First-principles data

We ran DFT-r2SCAN on Cd substituting for Ga (4-fold site) in Ga2Al4N3P3 in Cm (1 in 4) and found that its cell length a is 18.57 Å, its lattice parameter b is 3.442 Å, its unit-cell parameter c is 5.770 Å, its doped-site bond distance d_avg, averaged over the 2 nearest neighbours is 2.244 Å and its relative variation of the volume per atom is 2.049 %.

In experiments on SmRh (Pm-3m), a = 3.464 Å (diffraction). We ran DFT-PBEsol on CsCl-type SmRh and found that its cell length a is 3.417 Å.

We ran DFT-r2SCAN on Au on the Mg site (AuMg) in MgHg3S4 in P-43m (1 in every 4 substituted) and found that its cell length a is 5.857 Å, its doped-site bond distance d_avg, averaged over the 4 nearest neighbours is 2.462 Å and its relative variation of the volume per atom is -0.082 %.

We ran DFT-r2SCAN on P substituting for N (site 2 of 3) in YWN3 in Pm (1 in 21) and found that its cell length a is 3.992 Å, its lattice parameter b is 3.654 Å, its unit-cell parameter c is 5.301 Å, its average distance from the impurity site to its closest neighbour is 2.250 Å and its relative variation of the volume per atom is -1.323 %.

We ran DFT-r2SCAN on Sb on the Cd site (SbCd) in MgCdSi2P4 in I-4 (1 in every 4 substituted) and found that its cell length a is 5.801 Å, its unit-cell parameter c is 10.09 Å, its doped-site bond distance d_avg, averaged over the 4 nearest neighbours is 2.692 Å and its relative variation of the volume per atom is 1.140 %.

We ran HSE06+D3 on TiP2O6F2 in P-3m1 and found that its cell length a is 5.217 Å, its unit-cell parameter c is 6.023 Å, its crystallographic density Dx is 2.852 g cm⁻³, its mean distance to the closest neighbouring atom is 1.546 Å and its mean interlayer distance is 6.023 Å.

We ran DFT-r2SCAN on P on the B site (PB) in nickel monoboride in Cmcm (1 in every 12 substituted) and found that its cell length a is 2.981 Å, its lattice parameter b is 7.365 Å, its unit-cell parameter c is 3.003 Å, its doped-site bond distance d_avg, averaged over the 2 nearest neighbours is 1.949 Å and its relative variation of the volume per atom is 4.383 %.

When Ni4Cu3Al in Pmm2 is calculated with DFT-r2SCAN, the cell length a is 2.560 Å, the lattice parameter b is 8.087 Å and the unit-cell parameter c is 4.293 Å.

We ran DFT-r2SCAN on Au substituting for Ni in hcp Ni in P63/mmc (1 in 36) and found that its cell length a is 2.458 Å, its unit-cell parameter c is 4.109 Å, its doped-site bond distance d_avg, averaged over the 12 nearest neighbours is 2.546 Å and its relative variation of the volume per atom is 2.097 %.

When Sc3Sn in Pm-3m is calculated with DFT-PBEsol, the cell length a is 4.441 Å, the crystallographic density Dx is 4.807 g cm⁻³, the mean distance to the closest neighbouring atom is 3.140 Å and the shortest nearest-neighbor distance is 3.140 Å.

We ran DFT-r2SCAN on WNi4 in C2/m and found that its cell length a is 4.417 Å, its lattice parameter b is 2.647 Å, its unit-cell parameter c is 10.29 Å, its crystallographic density Dx is 11.65 g cm⁻³, its mean distance to the closest neighbouring atom is 2.482 Å and its W–neighbour distance averaged over the 12 closest atoms is 2.619 Å.

Experimentally, InSe (R3m) has a = 4, c = 24.946 Å (γ-3R, single crystal). We ran rVV10 on γ-indium monoselenide in R3m and found that its cell length a is 4.117 Å and its unit-cell parameter c is 25.06 Å.

We ran DFT-r2SCAN on As on the Sn site (AsSn) in strontium orthostannate in P4_2/ncm (1 in every 4 substituted) and found that its cell length a is 5.717 Å, its unit-cell parameter c is 12.54 Å, its doped-site bond distance d_avg, averaged over the 6 nearest neighbours is 1.972 Å and its relative variation of the volume per atom is -1.650 %.

When Cr on the Mn site (CrMn) in MnIr2Co in P4/mmm (1 in every 8 substituted) is calculated with DFT-r2SCAN (remark: doubtful: the cells may be in different spin or electronic states, so their differences needn't come from the stated change), the cell length a is 3.828 Å, the unit-cell parameter c is 3.581 Å, the doped-site bond distance d_avg, averaged over the 12 nearest neighbours is 2.630 Å and the relative variation of the volume per atom is -1.373 %.

When La3Ag3Zn8 in C2/m is calculated with DFT-PBEsol, the cell length a is 9.972 Å, the lattice parameter b is 13.44 Å and the unit-cell parameter c is 4.489 Å.

When Li2CdGeS4 (Pmn21) is measured, a = 7.737, b = 6.85, c = 6.369 Å (296 K, diffraction, on the paper's own axes). We ran DFT-HSE06 on Li2CdGeS4 in Pmn2_1 and found that its cell length a is 7.778 Å, its lattice parameter b is 6.864 Å, its unit-cell parameter c is 6.405 Å, its crystallographic density Dx is 3.178 g cm⁻³, its mean distance to the closest neighbouring atom is 2.302 Å and its shortest nearest-neighbor distance is 2.216 Å.